Simulation summary

BeHgS4Zn2 (space group P3m1) was studied in DFT (PBE), where its frequency of the lowest Γ-point optical mode (negative values denote imaginary frequencies) equals 33.96 cm^-1.
Within PBE+U, FeK3NiO4 (space group Cmcm) is found to have a unit-cell parameter a of 6.177 angstrom, a b lattice parameter of 9.164 angstrom and a unit-cell edge length c of 10.79 angstrom.
Within RPBE, Fe5B2Si (space group I4/mcm) (+1.5% uniaxial strain along [001], other dimensions held) is found to have a density of electronic states g(E) within roughly 0.4 eV on either side of the Fermi level of 0.814 states/eV per atom, a spin polarization near the Fermi level of -41.03 % and a maximum spin magnetic moment on a single atom of 2.146 Bohr magnetons.
Within revTPSS, Cu2MgSe4Si (space group Pmn21) (uniaxial strain ∥ [100]: -1.5%) is found to have a conduction-band effective mass of 0.15 m₀.
Experimentally, O5Ta2 (phase not stated) has a formation enthalpy of -3.02 eV/atom (298 K). O5Ta2 (space group Cmmm) was studied in r2SCAN meta-GGA (remark: doubtful: it includes the strain energy of another functional's geometry), where its heat of formation equals -3.1 eV atom⁻¹.
Ca3F8Pb (space group P4/mmm) (applied [110]–[001] shear of +3.6%) was studied in DFT (PBE), where its average nearest-neighbor distance equals 2.395 angstrom, its min. F–1NN distance equals 2.382 angstrom and its longest F–neighbour distance in the first coordination sphere equals 2.833 angstrom.
Within r2SCAN+rVV10, CoNiSn2 (space group Pnnm) (remark: doubtful: it includes the strain energy of another functional's geometry) is found to have a heat of formation of -0.1 eV atom⁻¹.
Within PBE+D3(BJ), MoS3SeW (space group P3m1) (under biaxial strain of +1.5% in the (0001) plane) (remark: without LO-TO splitting) is found to have a maximum zone-center phonon frequency (no LO-TO splitting) of 437 cm^-1.
Within HSE06 hybrid DFT, GeSi (space group R-3m) (+3% equibiaxial strain in (10-10), other strain components zero) (remark: doubtful: the step to a band edge, which was taken from another method's bands, may not hold here) is found to have a calculated minimum direct energy gap of 0.684 eV.
CoHf3Hg2Y3 (space group Amm2) (-2.4% [010] uniaxial strain, lateral dimensions fixed) was studied in DFT (PBE), where its density of electronic states g(E) within roughly 0.2 eV on either side of the Fermi level equals 1.269 states/eV per atom.
Within PET-MAD-S 1.6+D3(BJ) (machine-learned potential), SnTiSSe3 (space group P3m1) is found to have a V/N of 23 Å^3/atom.
Within optB88-vdW, CrFeP2 (space group P-3m1) is found to have a density of electronic states g(E) within roughly 0.2 eV on either side of the Fermi level of 0.673 states/eV per atom and an average v_F of 2.241 10⁵ m/s.
Within optB88-vdW, HfMo3N4 (space group P4/mmm) is found to have a density of electronic states g(E) within roughly 0.2 eV on either side of the Fermi level of 0.661 states/eV per atom.
Cu3Fe3MoO8 (space group R-3m) was studied in PBE+U, where its heat of formation equals -1.3 eV atom⁻¹.
Within r2SCAN meta-GGA, GePt4Si3 (space group Cmc21) (under biaxial strain of +1% in the (001) plane) is found to have a V/N of 16 Å^3/atom.
W2Re2S3Se5 (space group P3m1) was studied in PBE+D3(BJ), where its heat of formation equals -0.4 eV atom⁻¹.
WMo3STe7 (space group P3m1) was studied in r2SCAN+rVV10 (remark: doubtful: it includes the strain energy of another functional's geometry), where its heat of formation equals -0.3 eV atom⁻¹.
When Cr2O3 (R-3c) is measured, the ordered moment is 2.8 μB (corundum, for Cr, neutron diffraction). Within BLYP, Cr2O3 (space group R-3c) is found to have a maximum spin magnetic moment on a single atom of 2.676 Bohr magnetons.
Within SevenNet-0 (machine-learned potential), Ruddlesden-Popper Sr2SnO4 (space group I4/mmm) is found to have a V/N of 15 Å^3/atom.
Li2AuSn (space group F-43m) was studied in r2SCAN meta-GGA, where its density of electronic states g(E) within roughly 0.2 eV on either side of the Fermi level equals 0.246 states/eV per atom and its average v_F equals 10.85 10⁵ m/s.
A 2D sheet of SSeSn was studied in PBE+D3(BJ) (remark: doubtful), where its ionisation energy equals 6.0 eV.
Within HSE06@PBE, NaLiTaNbO6 (space group C2) is found to have a calculated band gap E_g of 5.8 eV.
Within DFT (PBEsol), MgO2Zn (space group R3m) (remark: without LO-TO splitting) is found to have a maximum zone-center phonon frequency (no LO-TO splitting) of 542 cm^-1.
Within PET-MAD-S 1.6 (machine-learned potential), CHf2N (space group Pmmn) (under biaxial strain of -0.8% in the (100) plane) is found to have a strain energy of 2.327 meV per atom and an average in-plane normal stress (+ tensile, − compressive) of -3.925 GPa.
Ba2LaNbO6 (space group C2/m) (+2% biaxial strain in the (001) plane) was studied in PET-OMAD-S+D3(BJ) (machine-learned potential), where its strain energy equals 5.556 meV per atom and its average in-plane normal stress (+ tensile, − compressive) equals 2.818 GPa.
Within r2SCAN meta-GGA, Ga4N6ScY (space group Cm) is found to have a V/N of 13 Å^3/atom.
Ta3Nb3Ga2 (space group Pmm2) was studied in DFT (PBEsol), where its V/N equals 17 Å^3/atom.
B4CrFe (space group P-6m2) (uniaxial strain ∥ [1-100]: -2%) was studied in PET-OMat-S (machine-learned potential), where its V/N equals 8 Å^3/atom.
When BaS3Ti (P63/mmc) is measured, the volume is 22.92 Å³/atom (diffraction). Within SCAN, BaS3Ti (space group P4mm) is found to have a V/N of 23 Å^3/atom.
NbO5W (space group Pmmm) was studied in WC, where its density of electronic states g(E) within roughly 0.4 eV on either side of the Fermi level equals 0.307 states/eV per atom.
Within GFN1-xTB (tight binding), CoNi3Si8 (space group C2/m) (under biaxial strain of +0.75% in the (010) plane) is found to have a V/N of 15 Å^3/atom.
Within r2SCAN meta-GGA, SeTeZn2 (space group R3m) (uniaxial strain ∥ [0001]: +1%) is found to have a strain energy of 0.637 meV per atom and a tension-positive uniaxial stress of 0.852 GPa.